| Crystal | Space group | Case | Theory | Result | expt. |
|---|---|---|---|---|---|
| CsCl-type LiAg | - | compare: structure | DFT (PBE) | equilibrium volume V0 (GGA-PBE) 16.03 Å^3/atom; formation energy (DFT-PBE) -0.224 eV atom⁻¹ | volume = 15.90 Å³/atom (diffraction) |
| Ga3Al7 | I-4m2 | - | r2SCAN meta-GGA | ρ 4.01 g/cc; atomisation energy per atom 3.34 eV atom⁻¹; N(EF) 0.375 per eV per atom | - |